DFT results

We ran PBEsol on a (010) slab of SiO2 (silica) (space group Pna21) (10.6 Å thick layer) and found that its ionization potential is 8.0 eV. As measured, SiO2 (amorphous) has an ionisation energy of 9.4 eV. When a (111) slab of vacancy-ordered double perovskite cesium hexachloroplumbate(IV) (18.8 Å thick layer) is calculated with PBE, the ionization potential is 7.0 eV. When Pt4AlTlP3I3 (space group P3m1) is calculated with r2SCAN, the density of states within about 0.4 eV of the Fermi level is 0.415 states/eV per atom. When BaLaGaO4 (100) (space group I4mm) (9.9 Å thick layer) is calculated with PBE0@PBE, the ionization potential is 5.9 eV. We ran r2SCAN on neutral antisite Fe on the Mn sublattice (Fe_Mn) in MnPtFe6 (space group P4/mmm) (cell size N_atoms = 32) and found that its density of states within about 0.4 eV of the Fermi level is 0.736 states/eV per atom, its spin polarisation near the Fermi level is -52.62 %, its net spin moment of the cell is 80.03 μB and its largest spin moment on one atom is 3.180 μB. When Cu3S4 (space group Fd-3m) is calculated with PBEsol, the volume is 16 Å³ per atom. When ordered W0.75Mo0.25Si2 (010) (space group Immm) (3.9 Å thick layer) is calculated with PBE, the density of states within about 0.2 eV of the Fermi level is 1.123 states/eV per atom. We ran PBEsol on Sn substituting for Sb (7-fold site) in Mo3Sb7 (space group Im-3m) (1 in 28) and found that its lattice constant a is 9.544 Å, its mean distance from the doped site to its 7 nearest neighbours is 2.946 Å and its change in volume per atom is 0.072 %. We ran PET-OMAD-S+D3(BJ) (machine-learned potential) on Sc5InN6 (space group C2/m) and found that its bulk modulus is 204 GPa. We ran r2SCAN on a (11-20) slab of NaBiF4 (sodium bismuth fluoride) (space group R-3m) (8.0 Å thick layer) and found that its computed smallest direct gap is 4.878 eV. We ran PBE on GaAlP2 (space group P3m1) and found that its energy of formation is -0.5 eV per atom. When a (110) slab of AlSb (aluminum antimonide) (space group F-43m) (6.6 Å thick layer) is calculated with HSE06@PBE, the computed smallest direct gap is 1.077 eV. Experimentally, bulk AlSb (F-43m) has a smallest direct gap of 2.3 eV. When diamond cubic silicon (001) (space group Fd-3m) (H-capped slab of thickness 4.1 Å) is calculated with LAK, the ionization potential is 6.0 eV. When GeBiTe2 (space group R-3m) is calculated with PBEsol, the lattice constant a is 4.139 Å and the lattice constant c is 23.03 Å. We ran MACE-MPA-0 (machine-learned potential) on CeNi2Ge2 (100) (space group I4/mmm) (4.1 Å thick layer) and found that its surface energy is 1.2 J/m². When Cu substituting for Fe in FePdPb4 (space group I422) (12.5% Cu) is calculated with PBEsol, the lattice constant a is 6.849 Å, the lattice constant c is 5.724 Å, the mean distance from the doped site to its 10 nearest neighbours is 2.934 Å and the change in volume per atom is 0.399 %. When the (010) surface of In2Ga2AlAs5 (space group Cm) (8.2 Å film) is calculated with SCAN (remark: doubtful: it includes the strain energy of another functional's geometry), the surface energy is 0.7 J/m². When a substitutional W impurity at the Al site (W_Al) in sapphire (alumina) (1/16 substitution) is calculated with PBE, the net spin moment of the cell is 3.001 μB. When HgGa2Te4 (mercury gallium telluride) (space group I-42m) is calculated with r2SCAN, the volume is 32 Å³ per atom. We ran PBE+D3(BJ) on a neutral vacant Mo site (Va_Mo) (site 2 of 2) in NbWMo2S8 (space group P3m1) (cell size N_atoms = 36) and found that its density of states within about 0.4 eV of the Fermi level is 0.428 states/eV per atom. We ran PBE on a neutral vacant O site (Va_O) (3-fold site) in HfTiZr2O8 (space group I-42m) (supercell size: 24 atoms, reference: pure elements) (remark: doubtful: it relaxed to a cell whose proportions differ from the given one's by over 8%) and found that its defect formation energy is 5.7 eV. When a neutral P interstitial in Ir2P (space group Fm-3m) (24-atom cell, P-rich) is calculated with r2SCAN, the defect formation energy is 2.5 eV. When neutral H in an interstitial position (H_i) in willemite-II silicon nitride (28-atom cell, Si-rich growth conditions) is calculated with RPBE (remark: doubtful: it includes the strain energy of another functional's geometry), the defect formation energy is 3.5 eV. We ran r²SCANh on YZnSiN3 (space group Cc) and found that its computed band gap is 3.3 eV. We ran RPBE on a sheet of PdPtTeSeS2 (remark: doubtful) and found that its electron affinity is 3.6 eV. When BaSrHf2O6 (space group Cmmm) is calculated with r2SCAN (remark: doubtful), the hole mass (harmonic mean over directions) is 1.544 m_e. We ran LAK on Ge3HfSi2N8 (space group C2) (remark: doubtful) and found that its hole mass (harmonic mean over directions) is 1.605 m_e. When Hf substituting for W (site 2 of 2) in WMoN2 (space group P3m1) (1 in 8) is calculated with AM05, the density of states within about 0.4 eV of the Fermi level is 0.434 states/eV per atom. We ran r2SCAN on C substituting for N in ZrN (space group I4/mmm) (under -3% of biaxial strain in the (001) plane, 25% C) and found that its density of states within about 0.4 eV of the Fermi level is 0.251 states/eV per atom. When ordered Mg0.25Zn0.75O (11-20) (space group R3m) (6.4 Å thick layer) is calculated with PBE+D3(BJ), the electron affinity is 4.1 eV. When a neutral vacant N site (Va_N) (next to 3 Mo and 3 Ta) in WMo2TaN4 (space group P-6m2) (supercell size: 32 atoms, reference: pure elements) is calculated with PET-OMat-S (machine-learned potential), the defect formation energy is 3.0 eV. When a neutral As vacancy (next to 1 B) in In2BAs3 (space group P3m1) (under +3% of biaxial strain in the (0001) plane (on the ordered crystal's own axes), 24-atom cell) is calculated with PBE+D3(BJ), the density of states within about 0.4 eV of the Fermi level is 0.208 states/eV per atom.